La3YSe6 [P3m1]; PBEsol; elastic Debye temperature: 180.1 K
Zn2TiPbO6 [R3]; PBEsol (remark: doubtful); hole mass (harmonic mean over directions): 2.301 m_e
Nb2AlC [R3m, rhombohedral]; PBEsol; density of states within about 0.2 eV of the Fermi level: 0.386 states/eV per atom; mean Fermi velocity: 4.881 10⁵ m/s; Drude plasma energy (mean over directions): 4.711 eV; Drude plasma energy (in the basal plane): 5.529 eV; Drude plasma energy (along c): 2.334 eV; resistivity times mean free path, ρλ (mean over directions): 12.71 10⁻¹⁶ Ω m²
AgAl5 [P4/mmm, tetragonal]; optB88-vdW; density of states within about 0.2 eV of the Fermi level: 0.380 states/eV per atom
germanium dioxide (GeO2) [I4/m, tetragonal]; PBEsol; volume: 11.5 Å³ per atom [experimental value: GeO2 (P42/mnm): volume = 9.26 Å³/atom (diffraction)]
Cs2KBr3 [P-3m1, trigonal]; PBEsol; energy of formation: -1.88 eV per atom
La6InAgZn4 [I4/mmm], -1.2% uniaxial strain along [001]; r²SCAN; lowest optical phonon at the zone centre (negative if imaginary): 25.76 cm⁻¹
Zn6Te5S [Cm, monoclinic]; HSE06+D3(BJ); mean electron mass: 0.20 electron masses
Fr2RbBiH6 [Fm-3m, cubic]; HSE06; calculated band gap: 2.45 eV
TiZnAl [P-6m2]; HSE06; elastic Debye temperature: 555.5 K
HfSnO4 [P2/c]; LAK; calculated band gap: 4.24 eV
W2RuNi [Pmm2], +1% uniaxial strain along [001]; PBEsol (remark: without LO-TO splitting); top optical phonon: 239 cm⁻¹
RbGaC2O6 [R-3, rhombohedral]; SevenNet-0 (machine-learned potential); elastic constant C44: 12.88 GPa; Poisson's ratio (Hill average): 0.275; longitudinal speed of sound in a polycrystal: 4.729 km/s; transverse speed of sound in a polycrystal: 2.635 km/s; elastic Debye temperature: 367.6 K
Ag3SbO4 [R3c, rhombohedral]; LDA (remark: doubtful); volume: 14.5 Å³ per atom
3R-niobium disulfide; GFN1-xTB (tight binding) (remark: doubtful: it relaxed to a cell whose proportions differ from the given one's by over 8%; without LO-TO splitting); top optical phonon: 344 cm⁻¹ [experimental value: highest zone-centre phonon = 450 cm⁻¹ (3-layer polytype, Raman spectroscopy)]
VRuPtPd [Pmmm, orthorhombic], lattice fixed to that of TaRuPtPd; TM; density of states within about 0.2 eV of the Fermi level: 1.041 states/eV per atom; mean Fermi velocity: 2.768 10⁵ m/s
CsTlSnCl5Br [Imm2, orthorhombic]; mBEEF; volume: 32.7 Å³ per atom
zirconium titanate (ZrTiO4) [I-4m2, tetragonal]; HSE06; calculated smallest direct gap: 4.062 eV [experimental value: ZrTiO4 (alloy, Pbcn): band gap = 3.65 eV (diffuse reflectance at room temperature)]
Sc9HfZr2 [Immm, orthorhombic]; r²SCAN; volume: 24.0 Å³ per atom
Mo2CP [P63/mmc, hexagonal]; LDA; energy of formation: -0.29 eV per atom
Ta2NbV3 [R-3m, rhombohedral]; TPSS; density of states within about 0.4 eV of the Fermi level: 1.135 states/eV per atom
Mo4Rh3Pt [Cmm2, orthorhombic]; PET-OMat-S (machine-learned potential); bulk modulus: 259 GPa
AuAgCuZn [F-43m, cubic]; PBEsol; bulk modulus: 144 GPa
LaRhAs [I41md, tetragonal], under biaxial strain of -0.75% in the (001) plane; SOGGA; density of states within about 0.2 eV of the Fermi level: 0.545 states/eV per atom; energy relative to the unstrained cell: 0.877 meV/atom; mean in-plane stress, positive in tension: -0.837 GPa